PBEsol predicts that ordered ZnS₀.₂Se₀.₄Te₀.₄ (Cm) has a volume of 24 Å³/atom.
HSE06 predicts that intermetallic W₂Pt₃Pd (110) (Pmm2) (9.0 Å thick film) has a density of states within about 0.2 eV of the Fermi level of 0.380 states/eV per atom.
r2SCAN0 gives the neutral lutetium vacancy (VLu) in LuF₃ (lutetium fluoride) (Pm-3m) (supercell size: 32 atoms) a theoretical gap between filled and empty levels of 5.093 eV, a net spin moment of the cell of 3 μB and a largest spin moment on one atom of 0.497 μB.
LDA predicts that the (010) facet of CsPdTe (cesium palladium telluride) (C2/m) (9.1 Å thick film) has an electron affinity of 4.1 eV.
LDA gives intermetallic Ca₂Mg₅Y (100) (I4/mmm) (10.7 Å thick film) a density of states within about 0.2 eV of the Fermi level of 0.768 states/eV per atom.
PET-OMAD-S (machine-learned potential) predicts that the (001) facet of AuSn₄Sb (gold tin antimonide) (C2/c) (8.8 Å thick film) has a surface energy of 0.4 J/m2.
r2SCAN predicts that a (10-10) surface slab of intermetallic Nb₂CoAl₃ (roughly 13 angstroms thick, using the ordered phase's crystallographic axes) has a work function of 4.0 eV.
HSE06 predicts that a neutral C interstitial in MgCu6Al (P-6m2) (24-atom cell) has a density of states within about 0.4 eV of the Fermi level of 0.215 states/eV per atom.
HSE06 gives intermetallic Mn₆Co₅Ni (Immm) a largest spin moment on one atom of 3.625 μB.
LDA gives Al substituting for Fe in V6FeIr (Pm-3) (1 in 4) (remark: doubtful: it includes the strain energy of another functional's geometry) a substitution energy of 0.3 eV.
HSE12 predicts that a beryllium substitutional on silicon (BeSi) in cubic BaSi₂ (doped with 12.5% beryllium) has a theoretical gap between filled and empty levels of 0.000 eV.
MACE-MPA-0 (machine-learned potential) predicts that intermetallic Ta₂NbCo₂Cu (I4/mmm) has a bulk modulus of 176 GPa.
SOGGA gives BaRuRhP₂ (barium ruthenium rhodium phosphide) (I-4m2) a density of states within about 0.4 eV of the Fermi level of 0.406 states/eV per atom.
BEEF-vdW gives intermetallic TiMo₃ (Immm) (remark: doubtful: it includes the strain energy of another functional's geometry) a formation energy of -0.1 eV/atom.
SevenNet-l3i5 (machine-learned potential) gives In₃ScO₆ (indium scandium oxide) (R-3) a volume of 13 Å³/atom.
HSE06 gives a tungsten substitutional on molybdenum (WMo) (8-fold site) in intermetallic Nb₄Mo₃Ru₇ (P2/m) (1 of 6 replaced) a substitution energy of -0.3 eV.
HSE06 predicts that ordered Cd₀.₂Zn₀.₈S (100) (Imm2) (7.7 Å thick film) has an ionization potential of 6.7 eV.
PET-OMat-S (machine-learned potential) gives Cu3PS4 (P-43m) a volume of 18 Å³/atom. Experiment gives Cu3PS4 (Pmn21) a volume of 17.52 Å³/atom (diffraction).
SevenNet-l3i5 (machine-learned potential) predicts that the (001) surface of Ir5Rh4 (Immm) (11.4 Å film) has a surface energy of 2.1 J/m2.
r2SCAN gives Hf6TeS (I222) a density of states within about 0.4 eV of the Fermi level of 0.666 states/eV per atom and an energy of mixing from Hf3Te and Hf3S in the I-4 structure of 25.44 meV/atom.
SCAN+rVV10 predicts that Au substituting for Pt (site 1 of 3) in Yb3Pt4 (R-3) (1 in 16) (remark: doubtful: it includes the strain energy of another functional's geometry) has a substitution energy of -0.1 eV.
r2SCAN+SOC predicts that a zinc substitutional on gallium (ZnGa) (next to 1 Ga and 3 Pt) in intermetallic Y₃PtGa₃ (P-1) (1 of 12 replaced) (remark: doubtful: it includes the strain energy of another functional's geometry) has a substitution energy of 0.6 eV.
HSE06 gives intermetallic Mg₂CoSn (P6₃/mmc) a density of states within about 0.2 eV of the Fermi level of 0.384 states/eV per atom.
HSE06 predicts that a cadmium substitutional on gold (CdAu) in intermetallic BaMgAu₂Ga (I-4m2) (1 of 10 replaced) has a density of states within about 0.4 eV of the Fermi level of 0.469 states/eV per atom.
r2SCAN predicts that a neutral Cu-on-S antisite (next to 3 Cu and 1 Zr) in a sheet of Cu2ZrS3 (36-atom cell) (remark: doubtful) has an ionization potential of 4.4 eV.
PBEsol gives GaAl₃BAs₅ (100) (Imm2) (5.8 Å thick film) (remark: doubtful) a work function of 5.1 eV.
r2SCAN gives L12 TiCo₃ (remark: doubtful) a lattice constant a of 3.588 Å. Measurements on it find a = 3.571 Å (diffraction).
HISS gives the (001) surface of ZrNiSi2 (Cmcm) (7.6 Å film) a work function of 4.3 eV.
HSE06 predicts that a (010) film of Ca3Pd (about 10 Å thick, with Sr for the outermost Ca) has a theoretical band gap of 0.0 eV.
r2SCAN predicts that Ba4AlInSn2As2 (Pm) has a mean distance from Al to its nearest neighbour of 2.383 Å and a mean distance from In to its nearest neighbour of 2.572 Å.
PBEsol gives intermetallic LaPd₄Sn₂ (001) (P4₂/mnm) (4.2 Å thick film) a work function of 4.1 eV.
PBEsol gives the (100) surface of TiMo2Al2 (P4/mbm) (10.1 Å film) a density of states within about 0.2 eV of the Fermi level of 0.728 states/eV per atom.